First-principles data

Y4ZnPdAu2Al8 in Cm by PET-OMat-S (machine-learned potential) => mean atomic volume 19.4 Å³/atom
monoclinic Ca2 Ge2 Ir3 P2 Pd1 in C2 by PET-OMat-S (machine-learned potential) => mean atomic volume 17.5 Å³/atom
monoclinic Ga6 In1 P4 Sb3 in Cm, uniaxial [010] strain of +0.5% by r2SCAN => mean atomic volume 24.4 Å³/atom
tetragonal Ba2 Ca1 Ru1 Se6 in I4/m, +2.4% equibiaxial strain in (001) by PBEsol => mean atomic volume 27.7 Å³/atom
rhombohedral Ta4 V3 in R-3 by r2SCAN => mean atomic volume 16.1 Å³/atom
triclinic ordered Hg0.4Zn0.6Se0.4S0.2Te0.4 in P1, ordered, space group P1, 54% unlike pairs by PBEsol => mean atomic volume 26.2 Å³/atom
triclinic As1 Bi1 Cd1 O5 in P-1 by r2SCAN => mean atomic volume 14.6 Å³/atom
rhombohedral elemental tin (Sn) in R-3m by SOGGA => mean atomic volume 25.8 Å³/atom; vs measured: Sn (I41/amd): volume = 27.06 Å³/atom (298 K, diffraction)
monoclinic Cl4 H2 Sn2 in P21/c, pressurized to 1 GPa by LDA => mean atomic volume 20.9 Å³/atom
stillwellite-type lead borophosphate by r2SCAN => mean atomic volume 11.9 Å³/atom; vs measured: volume = 11.55 Å³/atom (diffraction)
trigonal Al1 In1 N3 Sc1 in P3m1, uniaxial [0001] strain of -2.4% by PBEsol => mean atomic volume 13.2 Å³/atom
C2CuN2Se2 in C2/m, at 0.5 GPa by LDA => mean atomic volume 16.2 Å³/atom
rhombohedral Au1 P1 Sr2 in R3m by LC-ωPBE+SOC => mean atomic volume 32.4 Å³/atom
orthorhombic C3H5I5NNb in Pna21 by rVV10 => mean atomic volume 23.3 Å³/atom
1T-niobium disulphide in P-3m1, uniaxial [0001] strain of -1.5% by GFN1-xTB (tight binding) (remark: doubtful: it relaxed to a cell whose proportions differ from the given one's by over 8%) => mean atomic volume 15.3 Å³/atom
tetragonal Al1 Ta5 W4 in P4/mmm by EAM (force field) => mean atomic volume 17.1 Å³/atom
monoclinic C3 Cr2 Mo2 in C2/m, uniaxial [010] strain of +1.5% by PBEsol => mean atomic volume 10.4 Å³/atom
tetragonal holmium monoselenide (HoSe) in I4/mmm by GAM => mean atomic volume 28.5 Å³/atom; vs measured: HoSe (Fm-3m): volume = 22.74 Å³/atom (diffraction)
antifluorite dimagnesium germanide, -1% equibiaxial strain in (111) by optB88-vdW => mean atomic volume 21.7 Å³/atom
Sn4HgSeTe4 in I4mm by PBEsol => mean atomic volume 29.4 Å³/atom
ScRhIn5 in P4/mmm by r2SCAN => mean atomic volume 21.8 Å³/atom
indium(III) nitride (InN) by GFN1-xTB (tight binding) => mean atomic volume 17.4 Å³/atom; vs measured: volume = 15.39 Å³/atom (diffraction)
monoclinic C1 Cd1 Cr2 in Cm, 120° spin spiral by LDA (remark: doubtful) => mean atomic volume 11.7 Å³/atom
tetragonal C2 Fe1 Lu1 in P4/nmm by rVV10 => mean atomic volume 11.1 Å³/atom
rhombohedral Al1 Cr1 Ga1 In1 O6 in R3, FM configuration by PBEsol => mean atomic volume 10.0 Å³/atom
trigonal Au1 P2 Sc1 Se6 in P-31c by r2SCAN+D3(BJ) => mean atomic volume 24.0 Å³/atom
wurtzite magnesium sulphide by optB86b-vdW => mean atomic volume 22.7 Å³/atom; vs measured: MgS (Fm-3m): volume = 17.61 Å³/atom (diffraction)
cubic Bi2 Hg1 Sn1 in Fm-3m by MACE-MPA-0 (machine-learned potential) => mean atomic volume 29.0 Å³/atom
Ru2CuAl in P2/m by r2SCAN => mean atomic volume 13.3 Å³/atom
monoclinic ordered Hf0.5Ti0.5Si0.5Ge0.5 in P21/m, +2.4% equibiaxial strain in (001) by PBEsol => mean atomic volume 16.6 Å³/atom
orthorhombic Pt3 Rb2 S4 in Fmmm, -3% equibiaxial strain in (001) by LDA => mean atomic volume 22.6 Å³/atom; vs measured: unstrained Pt3 Rb2 S4 (Fmmm): volume = 25.59 Å³/atom (diffraction)
cubic Ge1 N1 Y3 in Pm-3m by PBEsol => mean atomic volume 20.3 Å³/atom